DFT results

According to Boltzmann equation in r2SCAN, GaCuTeS (Cc, No. 9) has a proportion of κ<sub>L</sub> due to wave-like phonon tunnelling at 300 K (Boltzmann equation, r2SCAN) of 0.96 %, a κ<sub>L</sub>,max/κ<sub>L</sub>,min at 300 K (r2SCAN, BTE) of 1.27, a minimum principal component of κ<sub>ph</sub>(300 K) from the BTE at the r²SCAN level of 7.06 W/mK, an average relative linewidth ⟨Γ/ω⟩ at 300 K from the r2SCAN phonon Boltzmann equation of 1.85 % and an avg. lattice thermal conductivity (LTC) at 300 K with the r2SCAN meta-GGA of 8 W/mK.
When RbInSe2 (C2/c) is measured, the volume is 32.77 Å³/atom (diffraction). At the r2SCAN+rVV10 level, RbInSe2 (I4/mcm) shows a V/N of 29.8 Å³/atom.
According to r2SCAN+rVV10, Al<sub>2</sub>CuNaTe<sub>4</sub> (C2, No. 5) has a ρ<sub>calc</sub> of 4.52 g/cm3, a decomposition energy ΔE<sub>d</sub> (compound minus competing phases) of 40 meV/atom and an E<sub>coh</sub> of 3.41 eV/atom.
At the r2SCAN level, a (101) slab of beta-Bi<sub>2</sub>O<sub>3</sub> shows a specific surface energy of 0.37 J m-2.
In the lab, LiYF4 (I41/a) shows a thermal conductivity of 5.8 W/(m K) (single crystal, along c). At the HSE06 level, LiYF4 (I41/amd) (temperature: 300) shows a BTE-predicted c-direction phonon thermal conductivity κ<sub>ph</sub> at 300 K in HSE06 of 4.00 W/mK.
At the r2SCAN level, the (112) surface of HoNiZnSi2 (I-4m2) (no spin) shows a workfunction of 4.48 eV.
At the r2SCAN, with independent particles level, half-Heusler BiIrHf (F-43m, No. 216) shows a film extinction coefficient at 365 nm of 2.71 and a Re(ñ) of the film at 365 nm of 4.30.
At the r2SCAN+rVV10 level, SnMg<sub>2</sub>S<sub>2</sub>Cl<sub>4</sub> (P-3m1, No. 164) shows a bulk modulus B of 27 GPa.